Calculated properties

Compound & Symmetry & Case & experiment & Theory & Remark & Mean atomic volume [Å³ per atom] \\
\hline
CuInSiS₄ & I4̄ & - & - & vdW-DF-cx & - & 21.4 \\
HfTiPd₂W₂ & Imm2 & - & - & PET-OMat-S (machine-learned potential) & - & 17.3 \\
CdHg2ZnTe4 & P3m1 & - & - & r2SCAN+SOC & - & 33.5 \\
Sr₂Ru₄Si₃Ge & Amm2 & - & - & PBEsol & - & 18.0 \\
MgCd₃Hg₂Se₆ & P3m1 & - & - & PET-OMAD-S (machine-learned potential) & - & 28.0 \\
MgZn₄Se₂Te₃ & I4̄m2 & +1.2% uniaxial strain parallel to [001] & - & PBEsol & - & 26.5 \\
HfSeTe & P6₃mc & - & - & r2SCAN+D3(BJ) & - & 28.6 \\
cobalt monosilicide & P2₁/c & - & - & PET-OMAD-S (machine-learned potential) & - & 10.6 \\
calcium magnesium oxide & P4/nmm & - & - & rigid-ion Morse (force field) & - & 13.0 \\
RaPbSO₆ & P312 & - & - & PBEsol & - & 15.1 \\
vanadium disulfide & R3̄m & +1.6% isotropic strain within the (0001) plane & - & LDA & doubtful & 16.5 \\
Te₃SeO₈ & C2 & - & Te3SeO8 (P-1): volume 14.64 Å³/atom (diffraction) & PBEsol & - & 14.4 \\
Pb2SnS2Se & P3m1 & - & - & PBEsol & - & 25.9 \\
Ce₄Mn₄SiGe₃ & I4mm & pressurized to 15 GPa & - & MACE-MPA-0 (machine-learned potential) & - & 16.7 \\
Te₂As₂Se & C2/m & - & - & PET-OMAD-S+D3(BJ) (machine-learned potential) & - & 24.1 \\
TiCu₃S₄ & I4̄2m & - & - & vdW-DF3-opt2 & - & 18.3 \\
CuAlSnSe₄ & I4̄ & - & - & MACE-MPA-0 (machine-learned potential) & - & 25.7 \\
WMoC2 & Pmm2 & - & - & r2SCAN+SOC & - & 10.4 \\
NaSnI3 & Cmc21 & - & - & LDA & - & 36.1 \\
tiemannite (mercury selenide) & - & - & volume 27.98 Å³/atom (diffraction) & PBEsol & - & 28.8 \\
MnCuAl & P4/nmm & - & - & r2SCAN & - & 11.7 \\
In₃GaN₄ & Cm & - & - & r2SCAN & - & 14.5 \\
Ta₃NbCo₄Ge₄ & P4̄3m & +0.5% uniaxial strain parallel to [110] & - & HSE06 & - & 15.0 \\
Ti6Rh2MnCo3 & I4mm & - & - & PBEsol & - & 13.2 \\